DFT results

1. Pb3ZnS4 (R-3m, #166), under 6 GPa pressure: PET-OMat-S (machine-learned potential) average volume per atom 22.1 Å³ per atom
2. ZrTi3Si4 (Pmmm, #47), [100] axis strained uniaxially by -1%: DFT (PBEsol) average volume per atom 15.0 Å³ per atom
3. In5PAs4 (Cm, #8): PET-OMat-S+D3(BJ) (machine-learned potential) average volume per atom 28.0 Å³ per atom
4. Mo2SSe3 (P3m1, #156): GFN1-xTB (tight binding) (remark: doubtful: it relaxed to a cell whose proportions differ from the given one's by over 8%) average volume per atom 19.6 Å³ per atom
5. Li4AgInPb2 (R-3m): DFT (PBEsol) average volume per atom 18.7 Å³ per atom
6. CdHg4Se5 (I-4m2, #119): Stillinger-Weber (force field) average volume per atom 28.1 Å³ per atom
7. Li5In4 (P-3m1, #164), [11-20] axis strained uniaxially by +0.8%: PET-OMAD-S (machine-learned potential) average volume per atom 18.9 Å³ per atom
8. TiW2NbC4 (Pmm2, #25): DFT (PBEsol) average volume per atom 10.6 Å³ per atom
9. omega-niobium: PET-OMat-S (machine-learned potential) average volume per atom 18.7 Å³ per atom; vs lab value: Nb (Im-3m): volume = 17.98 Å³/atom (diffraction)
10. Si2CGe (P3m1), -1% biaxial strain in the (0001) plane: PET-OMAD-S (machine-learned potential) average volume per atom 14.8 Å³ per atom
11. GaAl5P6 (P3m1, #156): GFN1-xTB (tight binding) average volume per atom 21.6 Å³ per atom
12. CoAuC2Se2 (Pc, #7), -1.5% equibiaxial strain in (001): PET-OMat-S (machine-learned potential) average volume per atom 13.3 Å³ per atom
13. fcc aluminum: SevenNet-0 (machine-learned potential) average volume per atom 16.5 Å³ per atom; vs lab value: volume = 16.60 Å³/atom (diffraction)
14. VSSe (P-6m2, #187): PBE+D3(BJ) average volume per atom 17.2 Å³ per atom
15. Ta3Ge2Si4 (C2), +2% uniaxial strain along [100]: DFT (PBE) average volume per atom 15.4 Å³ per atom
16. cubic K2TeCl6 (Fm-3m): DFT (PBE) average volume per atom 31.2 Å³ per atom; vs lab value: volume = 28.96 Å³/atom (diffraction)